According to WC, a two-dimensional (2D) nanosheet of PtS2 (remark: without LO-TO splitting) has a highest optical phonon frequency at Γ of 335 cm-1.
At the DFT-PBE level, CoNiGeSi (space group P21) (-2.4% uniaxial strain along [100]) shows a volume per atom of 12 Å³/atom.
According to DFT-PBE, HgGaSe2 (space group I-42m) has a ΔHf of -0.3 eV per atom.
At the DFT-PBEsol level, HfSi3C4 (space group P3m1, #156) shows a volume per atom of 12 Å³/atom.
According to rev-vdW-DF2, InVP2Cl2 (space group Pm) (-1% biaxial strain in the (100) plane) has a magnetization M of 0.3 μ_B/atom.
According to DFT-r2SCAN, LaPrZn6Si4 (space group P6/mmm) (-1.2% biaxial strain in the (0001) plane) has an average DOS within approximately ±0.4 eV of the Fermi level of 0.581 states/eV per atom, an electron spin polarization in an energy window around EF of 27.49 % and a highest spin moment of any atom of 2.279 μ_B.
According to DFT-PBE, Mn2B2C (space group Cmcm) has a highest spin moment of any atom of 2.880 μ_B.
According to PET-MAD-S 1.6 (machine-learned potential), ordered Si0.5Ge0.5 (space group P3m1, #156) (P = 2 GPa) has a lowest q = 0 optical phonon frequency ν_opt (minus sign if imaginary) of 60.91 cm-1.
At the DFT-r2SCAN level, alpha-Sn (space group Fd-3m, #227) (P = 2 GPa) shows a lattice constant a of 6.477 angstrom, a calculated density of 5.805 g/cm³, a ⟨dNN⟩ of 2.804 angstrom, a minimum first-shell coordination distance d_min of Sn of 2.804 angstrom, a longest Sn bond length in the first coordination shell of 2.804 angstrom and a relative volume variation of -4.115 %. When Sn (Fd-3m) at ambient pressure is measured, a = 6.489 Å (298 K, semiconducting form). When Sn (gray, cubic, Fd-3m) at ambient pressure is measured, the density is 5.769 g/cm³ (298 K).
According to PW91, Pb3Se2Te (space group P-3m1, #164) (biaxially strained by +0.75% in the (0001) plane) has a lowest q = 0 optical phonon frequency ν_opt (minus sign if imaginary) of 27.81 cm-1.
According to GFN1-xTB (tight binding), CuPt-ordered In0.5Al0.5P (space group R3m, #160) has a volume per atom of 24 Å³/atom.
At the DFT-PBEsol level, CsMnI3 (space group P6_3/mmc, #194) (biaxially strained by +3% in the (0001) plane) shows a highest spin moment of any atom of 4.324 μ_B. Experimentally, unstrained CsMnI3 (P63/mmc) has an ordered moment of 3.7 μB (for Mn, at a low temperature, by neutron scattering).
According to DFT-PBEsol, a sheet of ScTeCl (-2% uniaxial strain along a shortest lattice vector) has an electron band mass of 0.92 mₑ.
According to HSE06@PBE, Al2S3 (space group P-3m1, #164) has a calculated lowest direct bandgap of 2.777 eV. As measured, Al2S3 (α, P61) has a band gap of 4.1 eV (300 K).
According to SevenNet-0 (machine-learned potential), Mn2MgF6 (space group P-3m1, #164) (remark: not the ground state) has a bulk modulus of 96 GPa.
At the DFT (LDA) level, Al3Ta3N8 (space group P-6, #174) shows a volume per atom of 14 Å³/atom.
According to DFT-PBE, Sr3Cd (space group Fm-3m, #225) (remark: without LO-TO splitting) has a highest optical phonon frequency at Γ of 111 cm-1.
At the DFT-HSE06 level, pyrite-type RuS2 shows a calculated lowest direct bandgap of 1.945 eV. Measurements on it find a smallest direct gap of 1.85 eV.
According to DFT-PBEsol, a two-dimensional (2D) nanosheet of MoSSe has a lattice constant a of 3.202 angstrom, a ⟨dNN⟩ of 2.435 angstrom and a height difference Δz between the highest and lowest atoms of 3.224 angstrom.
According to r2SCAN+rVV10, WPCl (space group P-6m2, #187) has an average DOS within approximately ±0.2 eV of the Fermi level of 0.591 states/eV per atom.
At the HSE06@PBE level, ferroelectric LiTaO3 (space group R3c, #161) (+2.4% (11-20) biaxial strain, out-of-plane dimension fixed) shows a calculated lowest direct bandgap of 5.452 eV. In experiments on unstrained LiTaO3 (R3c), the smallest direct gap is 4.9 eV (298 K).
According to PET-OMat-S (machine-learned potential), ordered InCl0.5Br0.5 (space group R-3m, #166) has a volume per atom of 36 Å³/atom.
At the DFT-PBEsol level, TiNbSi4 (space group F222, #22) (biaxially strained by +1% in the (100) plane) shows a longest Nb bond length in the first coordination shell of 2.819 angstrom and a strain along the (100) plane normal of -0.348 %.
At the DFT-PBE level, Mn3Fe3Sn2N2 (space group P-4m2, #115) shows a volume per atom of 12 Å³/atom.
At the AM05 level, a two-dimensional (2D) nanosheet of ZrVP2Cl2 shows an average DOS within approximately ±0.2 eV of the Fermi level of 0.651 states/eV per atom, an electron spin polarization in an energy window around EF of 73.40 % and a highest spin moment of any atom of 0.844 μ_B.
According to PET-OMat-S (machine-learned potential), In4AsSb3 (space group R3m) has a volume per atom of 35 Å³/atom.
According to DFT-PBE, Pb2SnTiO6 (space group Amm2) (+1% biaxial strain in the (001) plane, other dimensions held) has a calculated lowest direct bandgap of 2.186 eV.
At the DFT-PBEsol level, Mn3NiC (space group P4/mmm, #123) (remark: doubtful) shows a volume per atom of 11 Å³/atom.
At the PET-OMat-S (machine-learned potential) level, Ga2Al3As4Sb (space group R3m, #160) (remark: without LO-TO splitting) shows a highest optical phonon frequency at Γ of 359 cm-1.
According to DFT-r2SCAN, NaCl-type NaI (P = 0.5 GPa) has a volume per atom of 33 Å³/atom. When NaI (Fm-3m) at ambient pressure is measured, the volume is 33.90 Å³/atom (diffraction).
At the DFT-PBE level, NiSnBi2O8 (space group C2/m, #12) shows a calculated density of 7.265 g/cm³, a ⟨dNN⟩ of 1.942 angstrom, a lattice constant a of 10.43 angstrom, a cell parameter along the b axis of 5.257 angstrom, a unit cell dimension c of 6.140 angstrom and a conventional unit cell angle β of 100.8 degrees.
According to HSEsol, Ga2Al2As3Bi (space group Pm, #6) (remark: doubtful: the step to a band edge, which was taken from another method's bands, may not hold here) has a calculated band gap Eg of 0.0 eV.